Computed values

Q: What does DFT (r2SCAN) give for the (101) surface of MAB phase Mn2AlB2 [Cmmm]?
A: The work function is 4.75 eV.

Task: estimate the DFT (r2SCAN) result for Nb8Si [C2/m].
Answer: volume 17.7 Å³ per atom

Q: What does DFT (r2SCAN) give for C2MnSc [Amm2]?
A: The bulk modulus is 153 GPa.

Task: estimate the DFT (r2SCAN) result for Sr2Th4H13 [P3m1].
Answer: formation energy -0.60 eV per atom

Q: What does LDA+U give for Fe3GaIn3MnO12 [P6_3/mmc]?
A: The twist of the spin spiral, by the generalised Bloch theorem is 363 ° per nm.

Q: What does r2SCAN+rVV10 give for MgZr2SnO6 [P63/mcm]?
A: The calculated least direct gap is 3.25 eV.

Q: What does DFT (r2SCAN) give for BMoO3 [R-3c]?
A: The lead of the best altermagnetic order over the best other is -0.8 meV per magnetic atom.

Q: What does r2SCAN+rVV10 give for As3Cr2In [Pmn2_1]?
A: The volume is 20.2 Å³ per atom.

Task: estimate the DFT (r2SCAN) result for MgO3Zn2 [Cmc2_1].
Answer: calculated least direct gap 2.19 eV
When MgO3Zn2 (alloy, P63mc) is measured, the band gap is 3.99 eV (film, optical transmission).

Q: What does r2SCAN+rVV10 give for TiTe (titanium(II) telluride) [P6_3/mmc]?
A: The net magnetic moment is 0.00 μB per atom.

Task: estimate the DFT (r2SCAN) result for the (201) surface plane of B4CeCo [Cmmm].
Answer: work function 3.68 eV

Q: What does DFT-PBEsol give for Hf3Fe6H8 [I41/a]?
A: The shear modulus is 50 GPa and the Young's modulus is 135 GPa.

Task: estimate the r2SCAN+rVV10 result for AgBi4GaSn2 [Cm].
Answer: formation energy 0.01 eV per atom

Q: What does hybrid DFT (HSE06) give for BeV2O6 [P3212]?
A: The calculated band gap is 3.87 eV.

Task: estimate the r2SCAN+U+rVV10 result for O7V2W [Imm2].
Answer: net magnetic moment 0.00 μB per atom

Q: What does DFT (r2SCAN) give for SrZrSi [P4/nmm]?
A: The largest atomic moment is 0.16 μB, the magnetisation is 0.00 T, the size of the spin polarisation at Fermi level is 0.00 % and the lead of parallel spins over the best other order is -36 meV per magnetic atom.